DFT results

| Compound | Space group | System | Theory | Remark | Result | observed |
|---|---|---|---|---|---|---|
| Li3Pb | Fm-3m | - | LDA (VWN) | - | electronic density of states near the Fermi level (within about 0.4 eV) 0.334 states/eV per atom | - |
| trigonal Mo7RuN8 | #164 | Nb-for-Mo substitution (site 3 of 4), x_Nb = 14.3% | rSCAN | - | electronic density of states near the Fermi level (within about 0.4 eV) 0.463 states/eV per atom | - |
| rhombohedral Ti4C3N | #166 | neutral N vacancy, 32 atoms/cell | revPBE | - | electronic density of states near the Fermi level (within about 0.4 eV) 0.237 states/eV per atom | - |
| Au | - | - | PBE | - | electronic density of states near the Fermi level (within about 0.4 eV) 0.312 states/eV per atom; free-carrier plasma energy averaged over all directions 8.753 eV; direction-averaged resistivity scaling figure of merit (ρ0λ) 8.640 10⁻¹⁶ Ω m² | plasma energy = 9.03 eV (Drude fit by eye to infrared optical constants) |
| monoclinic CSi3 | #12 | - | GFN1-xTB (tight binding) | - | electronic density of states near the Fermi level (within about 0.4 eV) 0.327 states/eV per atom | - |
| NbTi3C4 | R-3m | - | LDA | - | electronic density of states near the Fermi level (within about 0.4 eV) 0.245 states/eV per atom | - |
| Mo6GaAl | Pm-3 | - | r2SCAN | - | electronic density of states near the Fermi level (within about 0.4 eV) 0.409 states/eV per atom | - |
| rhombohedral Sc3BIn | #166 | - | PBEsol | doubtful | electronic density of states near the Fermi level (within about 0.4 eV) 0.829 states/eV per atom | - |